DFT results

N12 gives tetragonal NbSc₂Zn (P4/mmm) a frequency of the lowest Γ-point optical mode (negative values denote imaginary frequencies) of 103.4 1/cm. HSE predicts that hexagonal AgGe₂La₂Pd (P-6m2) has an electronic density of states near the Fermi level (within about 0.4 eV) of 0.469 states/eV per atom. DFT-LDA predicts that substitutional S on the As site (site 2 of 2) in orthorhombic As₃In₅P₂ (F222) (1 out of 9) (remark: doubtful: it includes the strain energy of another functional's geometry) has a ΔE_sub of -0.15 eV. HSE gives trigonal Cd₅S₅TeZn (P3m1) a calculated ε(lowest unoccupied) − ε(highest occupied) of 0.591 eV. r2SCAN+SOC gives a neutral Ar interstitial defect in tetragonal Ga₆LaRh (P4/mmm) (32 atoms per supercell) an electronic density of states near the Fermi level (within about 0.4 eV) of 0.298 states/eV per atom. r²SCAN gives the (101) tetragonal SnV₂ surface (I4/mmm) (12.1 Å thick) a mean NN distance of 2.560 Å, a vertical distance between the film's topmost and bottommost nuclei of 10.60 Å and a shortest interatomic distance d_min of 2.398 Å. Experimentally, BaS2 (C2/c) has a volume of 29.04 Å³/atom (diffraction). GGA-PBEsol predicts that BaS2 (C2/c) has a V/N of 28.2 Å3/atom. r2SCAN+rVV10 gives the (110) cubic barium calcium tungstate surface (5.9 Å thick) a conduction band minimum below the vacuum level of 2.06 eV. DFT-LDA gives the (100) orthorhombic bismuth cobaltite surface (Pnma) (10.9 Å thick) (remark: doubtful: it includes the strain energy of another functional's geometry) a γ_surf of 1.18 J m⁻². DFT-LDA gives a two-dimensional (2D) nanosheet of rhombohedral Ga₂SSe (R3m) (1-layer slab) (remark: doubtful) a VBM depth below vacuum of 6.15 eV. MS-PBEl gives substitutional Cl on the F site (site 1 of 2) in tetragonal silver hexafluorotantalate (P4₂/mcm) (1 out of 24) (remark: doubtful: it includes the strain energy of another functional's geometry) a ΔE_sub of 2.20 eV. r²SCAN gives the (001) orthorhombic YZn₃ surface (Pnma) (9.9 Å thick) a γ_surf of 1.26 J m⁻². HISS predicts that substitutional Hg on the Ga site (site 2 of 6) in a sheet of Ga₆SeTe₅ (1 out of 18) (remark: doubtful) has a conduction band minimum below the vacuum level of 4.96 eV. GGA-PBEsol gives the (001) surface of HfCoGe (Pnma) (14.2 Å film) an electronic density of states near the Fermi level (within about 0.2 eV) of 0.863 states/eV per atom. As measured, K2O5S2 (P21/m) has a = 6.921, b = 6.16, c = 7.537 Å (single crystal, 298 K, single-crystal X-ray diffraction, on the paper's own axes) and a density of 2.34 g/cm³ (K0_1 type). HSE gives monoclinic K₂O₅S₂ (P2₁/m) a lattice parameter a of 6.995 Å, a length of lattice vector b of 6.194 Å, a unit-cell parameter c of 7.719 Å, a density ρ of 2.248 g/cm3, a mean NN distance of 1.764 Å and a lattice parameter β (conventional cell) of 100.9 degrees. HSE predicts that B substituting for N (site 2 of 2) in Ti7C3N4 (R-3m) (25% B) has an electronic density of states near the Fermi level (within about 0.4 eV) of 0.264 states/eV per atom. GAM gives the (11-20) trigonal Ge₂MgSrZn₂ surface (P-3m1) (8.6 Å thick) an electronic density of states near the Fermi level (within about 0.2 eV) of 0.215 states/eV per atom. r2SCAN0 gives substitutional Sr on the Ba site in tetragonal BaCu₂O₂ (I4₁/amd) (1 out of 6) a calculated largest energy gap near the Fermi level of 3.602 eV and a calculated ε(lowest unoccupied) − ε(highest occupied) of 3.602 eV. r2SCAN+SOC predicts that a neutral Ta vacancy defect (next to 4 Ta and 4 W) in tetragonal Ta₃W (P4/mmm) (32-site supercell, μ_W at the W-rich limit) (remark: doubtful: it includes the strain energy of another functional's geometry) has a defect formation enthalpy ΔHf of 3.79 eV. GGA-PBEsol gives the (11-20) surface of Ca2LaBiO6 (R-3) (9.0 Å film) a conduction band minimum below the vacuum level of 4.04 eV. LDA+U predicts that substitutional Cr on the Li site in antifluorite lithium oxide (1 out of 32) has a total magnetic moment per cell of 5 Bohr magnetons and a maximum local spin moment of 4.033 Bohr magnetons. HSE06+BSE predicts that the (010) surface of InAlS2 (Ima2) (4.5 Å film) has a binding energy of the lowest zero-momentum exciton of 1.099 eV and an energy of the first bright exciton of 1.863 eV. HSEsol gives the (010) monoclinic Bi₂MgO₄ surface (C2/m) (5.0 Å thick) a conduction band minimum below the vacuum level of 3.20 eV. Experimentally, Bi2O2Se (I4/mmm) has an ionisation energy of 5.1 eV (n-type, valence band level). GGA-PBEsol gives the (100) surface of Bi2O2Se (C2/c) (12.4 Å film) a VBM depth below vacuum of 4.39 eV. HSE predicts that substitutional Pd on the Cu site in cubic Cu₄HfMg (F-43m) (1 out of 16) has an electronic density of states near the Fermi level (within about 0.4 eV) of 0.363 states/eV per atom. HSE predicts that orthorhombic Ba₃PdSr₂ (Immm) has an electronic density of states near the Fermi level (within about 0.2 eV) of 0.839 states/eV per atom. r²SCAN predicts that Sc substituting for Hf in HfAuCu4 (F-43m) (1 in 4) has a lattice parameter a of 6.893 Å, an average nearest-neighbor distance at the 16-coordinate dopant site of 2.897 Å and a ΔV_atom/V_atom of 0.170 %. GGA-PBEsol predicts that the (100) tetragonal CoRuSc₄ surface (I422) (9.4 Å thick) has a γ_surf of 1.30 J m⁻². EAM (force field) predicts that the (100) orthorhombic AuPd surface (Pmma) (7.0 Å thick) has a γ_surf of 1.20 J m⁻². r2SCAN+rVV10 predicts that a two-dimensional (2D) nanosheet of orthorhombic Ga₂SeTe (Pnma) (1-layer slab) has a CBM effective mass of 0.19 m_e. GGA-PBEsol gives the (110) surface of Ru4FeGa5 (P4/mmm) (6.3 Å film) a γ_surf of 1.85 J m⁻². optB88-vdW gives a neutral O vacancy defect (2-fold site) in orthorhombic AlLiO₆Si₂ (C222) (pure-element reservoirs, 40-atom supercell) (remark: doubtful: it includes the strain energy of another functional's geometry) a defect formation enthalpy ΔHf of 5.72 eV.